First-principles data

Au3AsS3 in R3c (on the lattice of Ag3AsS3) was studied in HSE06@PBE, where its calculated minimum direct energy gap equals 2.203 eV. Within DFT-LDA, gamma-CuBr in F-43m (+1% biaxial strain in the (001) plane) is found to have a calculated minimum direct energy gap of 0.344 eV. In the lab, unstrained CuBr (γ, cubic, F-43m) shows a band gap of 3.08 eV (direct, at low temperature). Mg2SiO4 (magnesium orthosilicate) in P-3m1 was studied in HSE06@PBE, where its calculated minimum direct energy gap equals 6.602 eV. Experiment gives Mg2SiO4 (forsterite, Pnma) a band gap of 7.8 eV. Within rev-vdW-DF2, YScNb2O8 in P2 (+1.5% equibiaxial strain in (001)) is found to have a calculated minimum direct energy gap of 3.575 eV. LiCaP in P-62m was studied in GGA-PBEsol, where its calculated minimum direct energy gap equals 1.278 eV. cubic perovskite BZO was studied in GGA-PBEsol, where its calculated minimum direct energy gap equals 3.321 eV. As measured, it has a smallest direct gap of 4.89 eV (cubic perovskite, UV-visible transmittance). Within GGA-PBEsol, BaCaTi2O6 in P4/mmm is found to have a calculated minimum direct energy gap of 2.063 eV. Within GFN1-xTB (tight binding), W2S3Se in P3m1 (uniaxial [11-20] strain of +1%) is found to have a calculated minimum direct energy gap of 1.634 eV.